How well do first-principles methods describe W3O7(PO4) (P212121)?

Volume
- calculated, r2SCAN+U: 13.77 Å³/atom
- calculated, DFT (r2SCAN): 13.82 Å³/atom
- expt.: 13.63 Å³/atom (diffraction)